Cu2InAlO4 (010) surface (C2/m, no. 12), 4.6 Å slab by RPBE → ionization potential 4.4 eV
AlGaAs2 (Cm), (010) surface, 9.9 Å film by PW91 → conduction band minimum below the vacuum level 3.9 eV
1T-CrTe2 by PBE → magnetic moment per atom 0.8 μB per atom; vs lab value: saturation moment per atom 0.5667 μB
Mg2Zn2S3Se (P3m1, no. 156), neutral Se on the S site (next to 3 Mg and 1 Zn), 32 atoms/cell by PBEsol → mean radial displacement of the defect's first coordination shell (positive outward) 0.081 Å, maximum host-atom displacement 0.090 Å
NbMoS4 (P-6m2), neutral S vacancy (next to 3 Mo), 24-atom cell, from the pure elements by PBE+D3(BJ) → defect formation energy 3.6 eV
RuFeS4 (P2/m), under +1.5% of biaxial strain in the (010) plane (on the ordered crystal's own axes) by HSE06 → calculated maximum bandgap in the neighbourhood of the Fermi energy 1.832 eV, calculated occupied-unoccupied gap 1.832 eV
scheelite-type SrMoO4 (I41/a), (001) surface, 9.1 Å film by PET-OMat-S (machine-learned potential) → γ_surf 0.4 J/m^2
rock salt NaBr, substitutional Li impurity at the Na site, 1 out of 16 by PET-OMat-S+D3(BJ) (machine-learned potential) → energy of substitution 0.2 eV